{"compound": "trigonal CsNaMg2Sb2", "space_group": "P-3m1, #164", "system": "constrained to the CsNaCd2Sb2 lattice", "method": "r2SCAN meta-GGA", "remark": "without LO-TO splitting", "ω_max(Γ) [1/cm]": 264}
{"compound": "tetragonal MoPd4", "space_group": "I4/m, #87", "method": "HSE06 hybrid DFT", "remark": "without LO-TO splitting", "ω_max(Γ) [1/cm]": 219}
{"compound": "orthorhombic TiGaSi", "space_group": "Cmcm, #63", "system": "at 12 GPa", "method": "PET-OMat-S (machine-learned potential)", "remark": "without LO-TO splitting", "ω_max(Γ) [1/cm]": 439}
{"compound": "trigonal KIrSe2", "space_group": "P-3m1, #164", "method": "GGA-PBEsol", "remark": "without LO-TO splitting", "ω_max(Γ) [1/cm]": 222}
{"compound": "tetragonal Ba3LaO4", "space_group": "I4/mmm, #139", "method": "MACE-MPA-0 (machine-learned potential)", "remark": "without LO-TO splitting", "ω_max(Γ) [1/cm]": 288}
{"compound": "trigonal BaCaZn2Al2", "space_group": "P-3m1, #164", "method": "PET-OMAD-S (machine-learned potential)", "remark": "without LO-TO splitting", "ω_max(Γ) [1/cm]": 269}
{"compound": "VGa3", "space_group": "I4/mmm", "method": "HSE06 hybrid DFT", "remark": "without LO-TO splitting", "ω_max(Γ) [1/cm]": 258}
{"compound": "tetragonal Cs2CaCl4", "space_group": "I4/mmm, #139", "method": "GGA-PBEsol", "remark": "without LO-TO splitting", "ω_max(Γ) [1/cm]": 283}
{"compound": "monoclinic VSn2Se4Te2", "space_group": "C2/m, #12", "method": "rVV10", "remark": "not the ground state; without LO-TO splitting", "ω_max(Γ) [1/cm]": 197}
{"compound": "cubic Co2AlSi", "space_group": "Fm-3m, #225", "system": "(110)-plane biaxial strain: +1.6%", "method": "vdW-DF2", "remark": "without LO-TO splitting", "ω_max(Γ) [1/cm]": 328}
{"compound": "orthorhombic K2AuBr2Cl2", "space_group": "Cmmm, #65", "system": "(001)-plane biaxial strain: -1%", "method": "PET-OMAD-S (machine-learned potential)", "remark": "without LO-TO splitting", "ω_max(Γ) [1/cm]": 278}
{"compound": "monoclinic Ca3Ta2O8", "space_group": "C2/m, #12", "method": "r2SCAN+D3(BJ)-ATM", "remark": "without LO-TO splitting", "ω_max(Γ) [1/cm]": 908}
{"compound": "Rb2PdF3Cl", "space_group": "Amm2", "system": "+4.5% shear strain between [001] and [010]", "method": "GGA-PBEsol", "remark": "without LO-TO splitting", "ω_max(Γ) [1/cm]": 511}
{"compound": "triclinic LaYO4", "space_group": "P1, #1", "system": "+4.5% biaxial strain in (010), no Poisson relaxation", "method": "r2SCAN meta-GGA", "remark": "without LO-TO splitting", "ω_max(Γ) [1/cm]": 828}
{"compound": "trigonal BaSbAsO6", "space_group": "P312, #149", "method": "PET-OMAD-S+D3(BJ) (machine-learned potential)", "remark": "without LO-TO splitting", "ω_max(Γ) [1/cm]": 677}
{"compound": "γ-GeSi2N4", "method": "r2SCAN meta-GGA", "remark": "without LO-TO splitting", "ω_max(Γ) [1/cm]": 955}
{"compound": "YCuSe2", "space_group": "P3m1", "method": "PET-OMAD-S (machine-learned potential)", "remark": "without LO-TO splitting", "ω_max(Γ) [1/cm]": 221}
{"compound": "rhombohedral Na7SbO6", "space_group": "R3, #146", "method": "GGA-PBEsol", "remark": "without LO-TO splitting", "ω_max(Γ) [1/cm]": 573}
{"compound": "orthorhombic Sr2CdSb2", "space_group": "Cmc2_1, #36", "method": "r2SCAN meta-GGA", "remark": "without LO-TO splitting", "ω_max(Γ) [1/cm]": 153}
{"compound": "NiAs-type AlAs", "space_group": "P63/mmc", "system": "+1% uniaxial strain along [0001]", "method": "AM05", "remark": "without LO-TO splitting", "ω_max(Γ) [1/cm]": 378, "observed": "unstrained AlAs (zinc blende, F-43m): highest zone-centre phonon = 363 cm⁻¹ (Raman)"}
{"compound": "cubic Li3As", "space_group": "Fm-3m, #225", "method": "AM05", "remark": "without LO-TO splitting", "ω_max(Γ) [1/cm]": 416}
{"compound": "tetragonal Ca3Zn2Ga", "space_group": "P4/mmm, #123", "system": "(100)-plane biaxial strain: +1%", "method": "HSE06 hybrid DFT", "remark": "without LO-TO splitting", "ω_max(Γ) [1/cm]": 179}
{"compound": "rhombohedral LaCoH6", "space_group": "R-3m, #166", "system": "(0001)-plane biaxial strain: -0.5%", "method": "DFT-LDA", "remark": "without LO-TO splitting", "ω_max(Γ) [1/cm]": 1955}
{"compound": "tetragonal Ca2PdInN", "space_group": "P4/mmm, #123", "method": "GGA-PBEsol", "remark": "without LO-TO splitting", "ω_max(Γ) [1/cm]": 523}
{"compound": "trigonal Mg2SeTe", "space_group": "P3m1, #156", "system": "at 1.5 GPa", "method": "GGA-PBEsol", "remark": "without LO-TO splitting", "ω_max(Γ) [1/cm]": 305}
{"compound": "monoclinic InGa3P3Sb", "space_group": "Pm, #6", "method": "PET-OMat-S (machine-learned potential)", "remark": "without LO-TO splitting", "ω_max(Γ) [1/cm]": 329}
{"compound": "Cd4SrO5", "space_group": "I4/m", "method": "PET-MAD-S 1.6 (machine-learned potential)", "remark": "without LO-TO splitting", "ω_max(Γ) [1/cm]": 439}
{"compound": "LiCuGa2Se4", "space_group": "I-42m", "system": "-0.5% uniaxial strain along [100]", "method": "HSE06 hybrid DFT", "remark": "without LO-TO splitting", "ω_max(Γ) [1/cm]": 374}
{"compound": "monoclinic LaGaSe2", "space_group": "P2_1, #4", "system": "(001)-plane biaxial strain: +2%", "method": "MACE-MPA-0 (machine-learned potential)", "remark": "without LO-TO splitting", "ω_max(Γ) [1/cm]": 182}
{"compound": "hexagonal Cd4Pt2InAl", "space_group": "P-6m2, #187", "method": "PET-OMAD-S (machine-learned potential)", "remark": "without LO-TO splitting", "ω_max(Γ) [1/cm]": 256}
{"compound": "Zr2N2Te", "space_group": "P63/mmc", "method": "SevenNet-0 (machine-learned potential)", "remark": "without LO-TO splitting", "ω_max(Γ) [1/cm]": 461}
{"compound": "cubic Rb2AuI", "space_group": "Fm-3m, #225", "method": "SevenNet-l3i5 (machine-learned potential)", "remark": "without LO-TO splitting", "ω_max(Γ) [1/cm]": 62}